Simulation summary

We ran MACE-MPA-0 (machine-learned potential) on ScVIr6B (F-43m) and found that its min. optical phonon freq. at Γ (imag. as negative) is 71.49 cm-1.
When 3R-MoS2 (R3m) (+1.5% biaxial strain in the (0001) plane) is calculated with MACE-MPA-0+D3(BJ) (machine-learned potential), the min. optical phonon freq. at Γ (imag. as negative) is 281.6 cm-1.
When Ni7Au (Fm-3m) is calculated with EAM (force field), the min. optical phonon freq. at Γ (imag. as negative) is 92.68 cm-1.
We ran PBEsol on PbSnSeTe (R3m) (biaxially strained by -1.2% in the (0001) plane) and found that its min. optical phonon freq. at Γ (imag. as negative) is 44.34 cm-1.
We ran PET-OMat-S (machine-learned potential) on InGaPAs (Pmm2) and found that its min. optical phonon freq. at Γ (imag. as negative) is 68.68 cm-1.
We ran r2SCAN on Cd3Se2Te (Cmc21) (-3.6% [100] uniaxial strain) and found that its min. optical phonon freq. at Γ (imag. as negative) is 30.21 cm-1.
We ran PBE+D3(BJ) on SbInSe2Te (R3m) and found that its min. optical phonon freq. at Γ (imag. as negative) is 44.55 cm-1.
When LiBiGe2O6 (P4/mmm) (at 3 GPa) is calculated with r2SCAN, the min. optical phonon freq. at Γ (imag. as negative) is -219.0 cm-1.
When In4GaAlSb6 (P3m1) is calculated with PBEsol, the min. optical phonon freq. at Γ (imag. as negative) is 23.06 cm-1.
When Fe2GaAl (P4/mmm) is calculated with MACE-MPA-0 (machine-learned potential), the min. optical phonon freq. at Γ (imag. as negative) is 181.6 cm-1.
We ran PBEsol on BaSrHgAs2 (P3m1) and found that its min. optical phonon freq. at Γ (imag. as negative) is 56.28 cm-1.
We ran r2SCAN on wurtzite AlN (P63mc) (+1.5% biaxial strain in (0001), no Poisson relaxation) and found that its min. optical phonon freq. at Γ (imag. as negative) is 252.8 cm-1, its one-third of the trace of the high-frequency dielectric tensor is 4.250, its orientationally averaged refractive index in the long-wavelength limit is 2.062 and its refractive index difference ne − no is 0.040. Experiment gives unstrained AlN (P63mc) an electronic permittivity of 4.6 and a refractive index of 2.15 (infrared).
We ran PBE on ScLuAl2O6 (I-42m) and found that its min. optical phonon freq. at Γ (imag. as negative) is -250.2 cm-1.
When MnInGaO4 (R3m) is calculated with SevenNet-l3i5 (machine-learned potential) (remark: not the ground state), the min. optical phonon freq. at Γ (imag. as negative) is 80.35 cm-1.
When Sn3S2Se (I4/mmm) is calculated with PBEsol, the min. optical phonon freq. at Γ (imag. as negative) is 15.45 cm-1.
When B2 RbCl (biaxially strained by +0.5% in the (110) plane) is calculated with PBEsol, the min. optical phonon freq. at Γ (imag. as negative) is 96.90 cm-1 and the one-third of the trace of the high-frequency dielectric tensor is 2.742. In the lab, unstrained RbCl (Fm-3m) shows an electronic permittivity of 2.19.
When GaAlO3 (R3c) (-1% [0001] uniaxial strain) is calculated with PBE, the min. optical phonon freq. at Γ (imag. as negative) is 181.7 cm-1.
When B1 NaBr (biaxially strained by -0.75% in the (111) plane) is calculated with PBE, the min. optical phonon freq. at Γ (imag. as negative) is 127.3 cm-1, the one-third of the trace of the high-frequency dielectric tensor is 2.844, the orientationally averaged refractive index in the long-wavelength limit is 1.687 and the refractive index difference ne − no is 0.000. Experimentally, unstrained NaBr (Fm-3m) has an electronic permittivity of 2.6 and a refractive index of 1.609 (at 5000 nm).
We ran LDA on SiS2 (P3121) and found that its min. optical phonon freq. at Γ (imag. as negative) is 62.51 cm-1.
We ran PBE on wurtzite GaAs (P63mc) (+1.5% biaxial strain in the (0001) plane) and found that its min. optical phonon freq. at Γ (imag. as negative) is 53.02 cm-1.
When delta′-NbN (P63/mmc) (+0.8% [0001] uniaxial strain) is calculated with PBE, the min. optical phonon freq. at Γ (imag. as negative) is 165.5 cm-1.
When Nb6AlSiC4 (P-6m2) is calculated with MACE-MPA-0 (machine-learned potential), the min. optical phonon freq. at Γ (imag. as negative) is 62.47 cm-1.
We ran revPBE+D3(BJ) on beta-InSe and found that its min. optical phonon freq. at Γ (imag. as negative) is 16.76 cm-1.
When rocksalt CsI (biaxially strained by +3% in the (111) plane) is calculated with PBEsol, the min. optical phonon freq. at Γ (imag. as negative) is 56.30 cm-1, the one-third of the trace of the high-frequency dielectric tensor is 2.852, the orientationally averaged refractive index in the long-wavelength limit is 1.689 and the refractive index difference ne − no is -0.015. When unstrained CsI (Pm-3m) is measured, the electronic permittivity is 3 (mid-infrared, as embedding medium) and the refractive index is 1.8 (at 589 nm).